Calculated properties

DFT (PBEsol) gives ZrGa2-type TiAl2 (-0.75% isotropic strain within the (001) plane) a volume of 15 Å³/atom. When unstrained TiAl2 (Cmmm) is measured, the volume is 16.09 Å³/atom (diffraction).
hybrid DFT (HSE06) gives a sheet of AsSbSeTe2 (+6% biaxial strain in its plane) (remark: doubtful) an electron affinity of 5.2 eV.
GFN1-xTB (tight binding) predicts that W3ReS4Se4 (P3m1) has a density of states within about 0.4 eV of the Fermi level of 0.272 states/eV per atom.
DFT (PBEsol) gives GeZrO4 (R-3m) a lowest optical phonon at the zone centre (negative if imaginary) of 117.0 cm⁻¹.
MACE-MPA-0 (machine-learned potential) gives Sn5S2SeTe2 (I4mm) an energy of formation of -0.3 eV/atom.
PBE+D3(BJ) predicts that an ultrathin sheet of MgCdCl4 (uniaxially strained in-plane by -2%, normal to a shortest lattice vector) has a theoretical band gap of 4.4 eV.
DFT (r2SCAN) predicts that RuFeSe4 (P2/m) has a bulk modulus of 131 GPa.
WC predicts that ZrNiSi2 (P4/mmm) has a volume of 14 Å³/atom.